Simulation summary

* La<sub>2</sub>RuPd (Fm-3m), Pd<sub>La</sub><sup>0</sup> center, supercell of 32 atoms: r2SCAN D(E) averaged from about 0.4 eV below to about 0.4 eV above E<sub>F</sub> 0.621 states/eV per atom
* HfPt4S4Se6 (C2/m): r2SCAN+D3(BJ) cell volume per atom 21.2 Å³ per atom
* TaMo<sub>5</sub> (P-3m1): PBEsol theoretical band gap E<sub>g</sub> 0.00 eV
* alpha-magnesium chloride (R-3m), isolated sheet, 2L: r2SCAN+D3(BJ) theoretical band gap E<sub>g</sub> 6.89 eV [lab value: bulk MgCl2 (R-3m): band gap 7.5 eV (estimated from Cl K X-ray emission and absorption spectra)]
* Fe<sub>6</sub>PtPdNi<sub>2</sub> (P4mm): r2SCAN cell volume per atom 12.5 Å³ per atom
* (11-20)-oriented Ta<sub>2</sub>BP surface (P6<sub>3</sub>/mmc), d<sub>slab</sub> = 6.6 Å: r2SCAN work function φ 4.41 eV
* CaZn<sub>2</sub>Sb<sub>2</sub> (Amm2): HSE06 theoretical band gap E<sub>g</sub> 0.00 eV [lab value: CaZn2Sb2 (P-3m1): band gap 0.26 eV (polycrystal, thermal gap from the Seebeck maximum)]
* CrGe (P6/mmm), (10-10) surface, 18.6 Å film: HSE06 work function φ 4.34 eV
* CaMg3Cu3 (P63/m), (0001) surface, 4.2 Å film: r2SCAN+D3(BJ)-ATM surface formation energy 1.04 J/m2
* L12 FePd<sub>3</sub>, Si<sub>Pd</sub> center, on 1 of 24 sublattice sites: r2SCAN (remark: doubtful: the average over energy may be far from the value at the Fermi level itself, and can even change the other way) D(E) averaged from about 0.4 eV below to about 0.4 eV above E<sub>F</sub> 0.749 states/eV per atom, spin polarization near E<sub>F</sub> -55.78 %
* Cd5Hg3Se6Te2 (P1), As substituting for Te (next to 2 Cd and 2 Hg), 1 in 4: r2SCAN lattice parameter a 4.359 Å, lattice constant b 9.888 Å, lattice parameter c 11.67 Å, ⟨d⟩ from the doped site to its 4 NNs 2.586 Å, atomic volume change ΔΩ/Ω<sub>0</sub> -1.537 %
* Pb2SSe (Pm): HSE06 theoretical largest gap near E<sub>F</sub> 0.819 eV, theoretical electronic gap between occupied and empty levels 0.819 eV [lab value: PbS0.5Se0.5 (alloy, Fm-3m): band gap 0.33 eV (300 K)]
* ZrTiFe2H2 (C2/m): WC D(E) averaged from about 0.4 eV below to about 0.4 eV above E<sub>F</sub> 0.667 states/eV per atom
* perovskite SrIrO3 (Pnma), (100) surface, 11.2 Å film: HSE06 theoretical band gap E<sub>g</sub> 0.00 eV [lab value: bulk SrIrO3 (Pnma): band gap 0 eV (a metal, no gap)]
* spinel cadmium indium selenide, In<sub>Cd</sub><sup>0</sup> center, 28-atom supercell, elemental reference states: PBEsol ΔE<sub>f</sub> 0.48 eV
* TaMo<sub>2</sub>S<sub>3</sub>Se<sub>3</sub> (Cm): rVV10 D(E) averaged from about 0.4 eV below to about 0.4 eV above E<sub>F</sub> 0.400 states/eV per atom
* Ti2ZnGe3, (110) film, about 8 Å thick (on the ordered crystal's own axes), with Zr for the outermost Ti: HSE06 D(E) averaged from about 0.2 eV below to about 0.2 eV above E<sub>F</sub> 0.320 states/eV per atom
* Sc6Sb2P (P-62m): LDA (VWN) D(E) averaged from about 0.4 eV below to about 0.4 eV above E<sub>F</sub> 1.254 states/eV per atom
* (001)-oriented magnesium tetraboride surface (Pnma), d<sub>slab</sub> = 14.8 Å: optB86b-vdW work function φ 3.87 eV
* InGa<sub>2</sub>As<sub>3</sub> (C222<sub>1</sub>), Cd<sub>Ga</sub> center (site 1 of 2), on 1 of 8 sublattice sites: r2SCAN lattice parameter a 5.852 Å, lattice constant b 17.49 Å, lattice parameter c 5.847 Å, ⟨d⟩ from the doped site to its 4 NNs 2.605 Å, atomic volume change ΔΩ/Ω<sub>0</sub> 1.625 %
* HfZrMoN<sub>3</sub> (P-6m2), Ta<sub>Zr</sub> center (site 1 of 2), on 1 of 8 sublattice sites: r2SCAN+SOC substitution energy 1.07 eV
* Ba<sub>4</sub>MgZnBi<sub>4</sub> (I222): LDA (remark: doubtful: it includes the strain energy of another functional's geometry) formation energy referenced to the Ibam phases of Ba<sub>2</sub>MgBi<sub>2</sub> and Ba<sub>2</sub>ZnBi<sub>2</sub> 4.073 meV per atom
* BeCdSSe (P3m1), (11-20) surface, 17.1 Å film: HISS theoretical band gap E<sub>g</sub> 2.72 eV
* 4M-yttrium fluoroselenide, I<sub>Se</sub> center (site 4 of 4), on 1 of 16 sublattice sites: r2SCAN+rVV10 substitution energy 1.78 eV